Calculated properties

## In3AlN4 in Cm, +0.75% biaxial strain in the (001) plane
r2SCAN results
mean electron mass: 0.10 m_e

## YPtZn in I4mm
MS2 results
density of states within about 0.2 eV of the Fermi level: 0.431 states/eV per atom
mean Fermi velocity: 5.268 10⁵ m/s

## cubic PbTiO3 in Pm-3m, started as Pmmm
PBE+U results
volume: 12.6 Å³/atom
observed: PbTiO3 (P4mm): volume 12.68 Å³/atom (298 K, diffraction)

## Cd2SeSO8 in Amm2, +1.6% biaxial strain in the (001) plane, other dimensions held
GLLB-SC results
mean electron mass: 0.48 m_e

## HfSnSi2O8 in I-4m2
SevenNet-0+D3(BJ) (machine-learned potential) results
remark: without LO-TO splitting
top optical phonon: 985 cm-1

## Ba2InNbO6 in P4/mmm, +3% biaxial strain in the (001) plane
HSE03 results
calculated band gap: 1.16 eV

## PtCu4 in R-3m, +0.5% biaxial strain in the (0001) plane
r2SCAN results
density of states within about 0.2 eV of the Fermi level: 0.325 states/eV per atom
energy relative to the unstrained cell: 0.661 meV/atom
mean in-plane stress, positive in tension: 1.797 GPa

## V2SnSiO8 in Imm2
PBEsol results
volume: 9.8 Å³/atom

## ZrTi3Ge4Si4 in C2, +1% uniaxial strain along [001], other dimensions held
r2SCAN results
mean distance to the nearest neighbour: 2.598 Å
shortest distance from Ti to its first shell of neighbours: 2.609 Å
longest distance from Ti to its first shell of neighbours: 3.347 Å

## LaScBi2O6 in R3
SevenNet-0+D3(BJ) (machine-learned potential) results
volume: 15.4 Å³/atom

## YSc2GaN4 in P4/mmm, +1.5% biaxial strain in the (001) plane, other dimensions held
PBE results
mean distance to the nearest neighbour: 2.147 Å
shortest distance from Sc to its first shell of neighbours: 2.079 Å
longest distance from Sc to its first shell of neighbours: 2.400 Å

## NbMnFe4 in P-6m2, +2% biaxial strain in the (0001) plane
PBE results
calculated band gap: 0.00 eV

## Mg3Cr2Si in Fd-3m
PBE results
lattice constant a: 11.79 Å

## BaSrHf2O6 in Amm2, -1% biaxial strain in the (001) plane
LDA results
volume: 13.5 Å³/atom

## Ru2GeSi in Pmc2_1
PBEsol results
density: 9.048 g/cm³
mean distance to the nearest neighbour: 2.460 Å
lattice constant a: 2.981 Å
lattice constant b: 6.385 Å
lattice constant c: 5.841 Å
mean distance from the Ru site to its 10 nearest neighbours: 2.667 Å

## KNaH2Te2 in Pm, +1.2% uniaxial strain along [010]
PET-MAD-S 1.6 (machine-learned potential) results
energy relative to the unstrained cell: 0.129 meV/atom
uniaxial stress, positive in tension: 0.142 GPa

## Na2H in P-3m1
PBE+D3 results
calculated band gap: 0.00 eV

## SnSi3O8 in Cmmm
PBE results
density: 5.027 g/cm³
mean distance to the nearest neighbour: 1.821 Å
lattice constant a: 6.094 Å
lattice constant b: 6.290 Å
lattice constant c: 5.704 Å
mean distance from the Si site to its 6 nearest neighbours: 1.827 Å

## BaTiS3 in P6_3/mmc
PBEsol results
volume: 21.8 Å³/atom
observed: volume 22.92 Å³/atom (diffraction)

## Zn4SSe2Te in Pmm2, +1% uniaxial strain along [100]
vdW-DF-cx results
volume: 23.2 Å³/atom

## Cd2HfZrO6 in P4/mmm
SevenNet-l3i5 (machine-learned potential) results
volume: 14.1 Å³/atom

## BiSbSe2Te in R3m, +0.75% biaxial strain in the (0001) plane
HSE06 results
calculated smallest direct gap: 0.664 eV
observed: unstrained BiSbSe2Te (tetradymite solid solution, R-3m): band gap 0.3 eV (77 K, scanning tunneling spectroscopy)

## CdF2, sheet
HSE06 results
ionization energy: 10.23 eV

## CsCl-type RuAl
r2SCAN results
remark: without LO-TO splitting
top optical phonon: 326 cm-1